Calculated properties

Q: What does DFT (PBEsol) give for TiAg2Pt (P4/mmm)?
A: The density of states within about 0.2 eV of the Fermi level is 1.048 states/eV per atom, the mean Fermi velocity is 2.913 10⁵ m/s, the spin polarisation near the Fermi level is 31.65 % and the largest spin moment on one atom is 0.708 μB.

Q: What does DFT-LDA give for tetragonal Au3Cd (I4/mmm) (+2% uniaxial deformation along [110], cell otherwise fixed)?
A: The density of states within about 0.2 eV of the Fermi level is 0.300 states/eV per atom, the mean Fermi velocity is 12.79 10⁵ m/s, the energy relative to the unstrained cell is 4.291 meV/atom and the uniaxial stress, positive in tension is 3.970 GPa.

Q: What does DFT (PBEsol) give for Ti2Pd4Ni2B (I4/mmm)?
A: The density of states within about 0.2 eV of the Fermi level is 1.471 states/eV per atom, the spin polarisation near the Fermi level is 40.67 % and the largest spin moment on one atom is 0.665 μB.

Task: estimate the mBEEF result for Mn3Ge (Pm-3m).
Answer: density of states within about 0.2 eV of the Fermi level 0.859 states/eV per atom, mean Fermi velocity 1.571 10⁵ m/s, spin polarisation near the Fermi level -78.27 % and largest spin moment on one atom 2.371 μB
Experimentally, Mn3Ge (P63/mmc) has an ordered moment of 2.5 μB (for Mn, roughly, at 100 K, by neutron diffraction, on a powder).

Task: estimate the DFT (PBEsol) result for monoclinic Ti3Al7 (C2/m).
Answer: density of states within about 0.2 eV of the Fermi level 0.480 states/eV per atom

Q: What does rev-vdW-DF2 give for CuRuI6 (C2/m)?
A: The density of states within about 0.2 eV of the Fermi level is 1.098 states/eV per atom.

Task: estimate the HSE06 hybrid DFT result for cubic CmPt2 (Fd-3m) (at 12 GPa).
Answer: density of states within about 0.2 eV of the Fermi level 0.292 states/eV per atom, spin polarisation near the Fermi level 29.41 % and largest spin moment on one atom 6.906 μB

Q: What does DFT-LDA give for orthorhombic CoPdB2 (Pmc2_1)?
A: The density of states within about 0.2 eV of the Fermi level is 0.562 states/eV per atom.

Task: estimate the rev-vdW-DF2 result for hexagonal Ba2PdNiSb2 (P-6m2).
Answer: density of states within about 0.2 eV of the Fermi level 0.886 states/eV per atom, spin polarisation near the Fermi level -10.27 % and largest spin moment on one atom 0.153 μB

Task: estimate the DFT (PBEsol) result for cubic Zr4BN3 (Pm-3m) (at 4 GPa).
Answer: density of states within about 0.2 eV of the Fermi level 0.309 states/eV per atom

Task: estimate the mBEEF result for orthorhombic Sr2Ga2Bi (Cmmm) (in the Sr2Sn2Bi lattice).
Answer: density of states within about 0.2 eV of the Fermi level 0.591 states/eV per atom

Task: estimate the MS2 result for Ag7Cu (P4/mmm) (+2% biaxial strain in the (110) plane).
Answer: density of states within about 0.2 eV of the Fermi level 0.283 states/eV per atom